{"compound": "Zr7TaN8", "space_group": "P-6m2", "method": "anisotropic Eliashberg theory in r2SCAN", "superconducting temperature by anisotropic Eliashberg theory in r2SCAN [K]": 3.6}
{"compound": "Sr2Ca3Si5", "space_group": "Cmcm", "method": "r2SCAN, for the best-conducting or the mean polarisation", "remark": "above a zero of ε1 at 0.77 eV that is too damped to count", "energy of the lowest plasmon for the best-conducting or the mean polarisation [eV]": 12.55}
{"compound": "K2BiNbO6(311) surface", "space_group": "Fm-3m", "method": "r2SCAN meta-GGA", "surface energy [J/m2]": 0.79}
{"compound": "LiAg3", "space_group": "Pm-3m", "method": "r2SCAN meta-GGA", "bulk modulus [GPa]": 76}
{"compound": "Pb2SnTa4O13", "space_group": "Cm", "system": "temperature: 300", "method": "r2SCAN meta-GGA", "lattice thermal conductivity in its best direction at 300 K by the Boltzmann equation in r2SCAN [W/(m K)]": 1.38, "mean lattice thermal conductivity with one isotope of each element at 300 K by the Boltzmann equation in r2SCAN [W/(m K)]": 1.22, "share of the heat-carrying phonons' scattering that is by four-phonon collisions at 300 K by the Boltzmann equation in r2SCAN [%]": 24.3, "free path beyond which half of the heat is carried at 300 K by the Boltzmann equation in r2SCAN [nm]": 1.5, "lattice thermal conductivity along a at 300 K by the Boltzmann equation in r2SCAN [W/(m K)]": 1.37, "lattice thermal conductivity along b at 300 K by the Boltzmann equation in r2SCAN [W/(m K)]": 1.21}
{"compound": "Zn2CrSe3", "space_group": "Imm2", "method": "r2SCAN meta-GGA", "shear modulus [GPa]": 13, "Young's modulus [GPa]": 36}
{"compound": "WTeI(110) surface", "space_group": "F-43m", "method": "r2SCAN+rVV10", "surface energy [J/m2]": 0.48}
{"compound": "tetragonal GeP", "space_group": "I4mm", "observed": "GeP (C2/m): volume 20.75 Å³/atom (90 K, diffraction)", "method": "r2SCAN meta-GGA", "volume [Å³/atom]": 18.0}
{"compound": "ZnBeTe2", "space_group": "P-4m2", "system": "temperature: 300", "method": "r2SCAN meta-GGA", "lattice thermal conductivity along c at 300 K by the Boltzmann equation in r2SCAN [W/(m K)]": 17.71}
{"compound": "Cs4Pt", "space_group": "Cmcm", "method": "r2SCAN meta-GGA", "density [g/cm³]": 3.03, "energy above competing phases [meV/atom]": 28, "cohesive energy [eV/atom]": 1.74, "states at Fermi level [per eV per atom]": 0.71}
{"compound": "Lu3Ge2Si2", "space_group": "Immm", "method": "r2SCAN meta-GGA", "bulk modulus [GPa]": 92}
{"compound": "LiPd2Al4", "space_group": "R-3m", "method": "DFT (PBEsol)", "bulk modulus [GPa]": 116}
{"compound": "NaLa2BiSe2", "space_group": "P-3m1", "method": "HSE06 hybrid DFT", "remark": "without spin-orbit coupling", "computed band gap [eV]": 0.34}
{"compound": "Na3Te2Br", "space_group": "R-3c", "method": "r2SCAN+rVV10", "density [g/cm³]": 3.65, "energy above competing phases [meV/atom]": 63, "cohesive energy [eV/atom]": 2.75}
{"compound": "SnGeO4", "space_group": "I41md", "method": "r2SCAN meta-GGA", "density [g/cm³]": 6.60, "energy above competing phases [meV/atom]": 50, "cohesive energy [eV/atom]": 4.88}
{"compound": "MgZnNBr", "space_group": "Pna21", "method": "r2SCAN meta-GGA", "static permittivity": 8.4}
{"compound": "CrB-type CaSi", "space_group": "Cmcm", "observed": "formation enthalpy -99.21 kJ/mol (powder, 298 K, Knudsen effusion mass spectrometry and microbalance)", "method": "r2SCAN meta-GGA", "energy of formation [eV/atom]": -0.61}
{"compound": "CuMoO4", "space_group": "Cm", "method": "r2SCAN meta-GGA", "remark": "without LO-TO splitting", "top optical phonon [cm-1]": 925}
{"compound": "Cs2In2O3", "space_group": "P213", "method": "r2SCAN+rVV10", "shear modulus [GPa]": 20, "Young's modulus [GPa]": 52}
{"compound": "Rb3NbO4", "space_group": "Pnma", "system": "non-spin-polarized", "method": "r2SCAN+U", "energy of formation [eV/atom]": -2.43}
{"compound": "Sc2Ti3B10", "space_group": "P6/mmm", "method": "r2SCAN meta-GGA", "shear modulus [GPa]": 243, "Young's modulus [GPa]": 540}
{"compound": "Sc2RuAl", "space_group": "Fm-3m", "method": "r2SCAN meta-GGA", "computed band gap [eV]": 0.00}
{"compound": "Ge2SeS", "space_group": "R-3m", "observed": "Ge2SeS (alloy, Pnma): band gap 1.28 eV (optical absorption)", "method": "HSE06 hybrid DFT", "computed band gap [eV]": 0.13}
{"compound": "CuAlSi2N4", "space_group": "Pc", "method": "r2SCAN+rVV10", "energy of formation [eV/atom]": -1.13}
{"compound": "perovskite BaSnO3", "system": "temperature: 300, grain: 20", "observed": "thermal conductivity 9.7 W/(m K) (ceramic, 298 K, 95% dense, laser flash)", "method": "HSE06 hybrid DFT", "lattice thermal conductivity in its best direction at 300 K by the Boltzmann equation in HSE06 [W/(m K)]": 7.97, "mean lattice thermal conductivity with one isotope of each element at 300 K by the Boltzmann equation in HSE06 [W/(m K)]": 8.05, "share of the heat-carrying phonons' scattering that is by four-phonon collisions at 300 K by the Boltzmann equation in HSE06 [%]": 13.8, "free path beyond which half of the heat is carried at 300 K by the Boltzmann equation in HSE06 [nm]": 12.0, "lattice thermal conductivity along a at 300 K by the Boltzmann equation in HSE06 [W/(m K)]": 7.97, "lattice thermal conductivity along b at 300 K by the Boltzmann equation in HSE06 [W/(m K)]": 7.97}
{"compound": "Sc4ZrN5", "space_group": "I4/m", "method": "r2SCAN meta-GGA", "energy of formation [eV/atom]": -2.17}
{"compound": "WMoS8", "space_group": "P1", "method": "r2SCAN meta-GGA", "electronic permittivity by r2SCAN": 7.81}
{"compound": "cubic perovskite BaZrO3", "system": "wavelength: 243, thickness: 2000, diameter: 80, bias: 5, gap: HSE06, bands: semilocal", "method": "HSE06, with r2SCAN's spin-orbit correction", "computed band gap in the photodiode [eV]": 4.68}
{"compound": "CsAl2I6F", "space_group": "Pa-3", "method": "r2SCAN meta-GGA", "electronic permittivity by r2SCAN": 2.77}
{"compound": "TaWB2", "space_group": "I-4m2", "observed": "Ta0.5W0.5B (alloy, Cmcm): bulk modulus 337 GPa (radial X-ray diffraction in a diamond-anvil cell)", "method": "r2SCAN meta-GGA", "bulk modulus [GPa]": 328}
{"compound": "Na2Si2S5", "space_group": "Cmcm", "method": "r2SCAN+rVV10", "energy of formation [eV/atom]": -1.06}
{"compound": "Li5Ca2Mg5C6P6", "space_group": "P3m1", "method": "r2SCAN meta-GGA", "shear modulus [GPa]": 51, "Young's modulus [GPa]": 125}